DFT results

- FeAg8 (I4/mmm, #139): PBEsol cell volume per atom 16.2 Å³ per atom
- In2AlP2Sb (P-3m1, #164): optB88-vdW cell volume per atom 22.6 Å³ per atom
- Mg2HfTiIr2Zn2 (P-4m2): rev-vdW-DF2 cell volume per atom 15.9 Å³ per atom
- Ca2RuPdZn (Imm2, #44): MACE-MPA-0 (machine-learned potential) cell volume per atom 21.3 Å³ per atom
- MgAl2O4 (Cmcm): r2SCAN cell volume per atom 8.5 Å³ per atom; vs measured: MgAl2O4 (Fd-3m): volume = 9.45 Å³/atom (diffraction)
- PtCu (C2), -3.6% biaxial strain in the (100) plane: PET-OMat-S (machine-learned potential) cell volume per atom 13.3 Å³ per atom
- murdochite-type Mg6MnO8, -0.5% axial strain in the [001] direction: BEEF-vdW cell volume per atom 10.1 Å³ per atom
- Cd4Mg3S6Se (R3m, #160): r2SCAN cell volume per atom 24.7 Å³ per atom
- C52H46O4 (P-1, #2): rVV10 (remark: doubtful: the cell isn't fully relaxed) cell volume per atom 9.1 Å³ per atom; vs measured: volume = 9.51 Å³/atom (100 K, diffraction)
- BeZnSe2 (Cm, #8): PBEsol cell volume per atom 19.5 Å³ per atom
- dipalladium silicide (Pd2Si) (P-62m, #189), +0.75% axial strain in the [11-20] direction: SevenNet-0 (machine-learned potential) cell volume per atom 14.6 Å³ per atom; vs measured: unstrained Pd2Si (P-62m): volume = 13.94 Å³/atom (diffraction)
- V4Re (I4/m, #87): PBEsol cell volume per atom 13.3 Å³ per atom
- Ti5Pd2NiSi8 (Pm, #6), -2% isotropic strain within the (001) plane: PBEsol cell volume per atom 13.8 Å³ per atom
- Nb2MoCu (P4/mmm): PET-OMat-S (machine-learned potential) cell volume per atom 16.2 Å³ per atom
- CsMoBr6 (R-3m, #166): HSE06 cell volume per atom 38.3 Å³ per atom
- NiSi2P3 (Cm, #8): PET-OMat-S (machine-learned potential) cell volume per atom 17.5 Å³ per atom
- Cu9In2Ge (P4/mmm, #123): r²SCAN+SOC cell volume per atom 13.3 Å³ per atom
- CsBe4As3 (P4/mmm): HSE06 cell volume per atom 18.7 Å³ per atom
- KRbMnF5 (Pmmm, #47): SevenNet-l3i5 (machine-learned potential) cell volume per atom 19.4 Å³ per atom
- FrCu3S2 (P-3m1, #164): vdW-DF2 (remark: doubtful: it relaxed to a cell whose proportions differ from the given one's by over 8%) cell volume per atom 30.8 Å³ per atom
- C20H14N2O8 (P-1, #2), pressurized to 2 GPa: SevenNet-l3i5+D3(BJ) (machine-learned potential) (remark: doubtful: it relaxed to a cell whose proportions differ from the given one's by over 8%) cell volume per atom 8.4 Å³ per atom; vs measured: C20H14N2O8 (P-1) at ambient pressure: volume = 9.84 Å³/atom (296 K, diffraction)
- Ga2S2Te (Immm, #71): PBEsol cell volume per atom 22.4 Å³ per atom
- Y8CoAg2 (C2/m, #12), +1.5% axial strain in the [001] direction: MACE-MPA-0 (machine-learned potential) cell volume per atom 26.8 Å³ per atom
- In4Ga2AlP7 (R3m), +0.5% uniaxial strain along [1-100]: PBEsol cell volume per atom 23.2 Å³ per atom